First-principles data

| crystal | space group | measured | method | result |
|---|---|---|---|---|
| KTaN2 | P4/nmm | KTaN2 (Pbca): band gap = 2.5 eV (powder, diffuse reflectance) | DFT (r2SCAN) | calculated energy gap 0.46 eV |
| KCuGaF6 | P-42_1m | KCuGaF6 (P21/c): volume = 13.52 Å³/atom (diffraction) | r2SCAN+rVV10 | volume 13.4 Å^3/atom |
| Ca2BeN2 | C2/m | - | DD-RSH-CAM | calculated DD-RSH-CAM minimum direct gap minus fundamental gap 0.02 eV |
| VO(OH) | Cmc21 | - | hybrid DFT (HSE06) | calculated Eg^dir 3.21 eV |
| Fr2Cu3O4 | R-3m | - | DFT (r2SCAN) | mass density 6.51 g/cm^3; decomposition energy ΔEd (compound minus competing phases) 44 meV atom⁻¹ |
| BePO3F | P21 | - | r2SCAN+rVV10 | E_exf 15.1 meV/Å^2 |
| Sc6AlSn | P-6m2 | - | DFT (PBE) | highest magnetic moment on any atom 0.32 μB; saturation magnetic polarisation Js 0.18 T; Fermi-level spin polarization magnitude 16 %; energy gain of the FM state over the most stable alternative spin configuration 2 meV per magnetic atom |
| brownmillerite-type Sr2Fe2O5 | Ima2 | formation enthalpy = -509.6 kcal/mol, or -2.455 eV/atom (298 K) | r2SCAN+rVV10 | ΔEf -2.44 eV/atom |
| YbOI | P4/nmm | - | r2SCAN+rVV10 | mass density 7.65 g/cm^3; decomposition energy ΔEd (compound minus competing phases) -68 meV atom⁻¹; energy of cohesion 4.84 eV/atom; D(EF) 0.80 per eV per atom |
| SrMgSiSe4 | Ama2 | - | DFT (PBE) | volume 27.7 Å^3/atom |
| Ba4Cu3TeO12 | R-3m | - | DFT (r2SCAN) | calculated Eg^dir 0.78 eV |
| Ca2MnO3 | Fddd | - | DFT (r2SCAN) | volume 12.7 Å^3/atom |
| La4O5Se | P-3m1 | - | DFT (PBE) | mass density 6.35 g/cm^3; decomposition energy ΔEd (compound minus competing phases) 21 meV atom⁻¹; energy of cohesion 6.75 eV/atom |
| CsK2Cd3P3 | P-62m | - | DFT (r2SCAN) | volume 30.0 Å^3/atom |
| U2NiC2 | I4/mmm | - | DFT (r2SCAN) | mass density 12.73 g/cm^3; decomposition energy ΔEd (compound minus competing phases) -11 meV atom⁻¹; energy of cohesion 6.45 eV/atom; D(EF) 0.48 per eV per atom |
| RbC2O2 | C2/m | - | hybrid DFT (HSE06) | calculated Eg^dir 4.31 eV |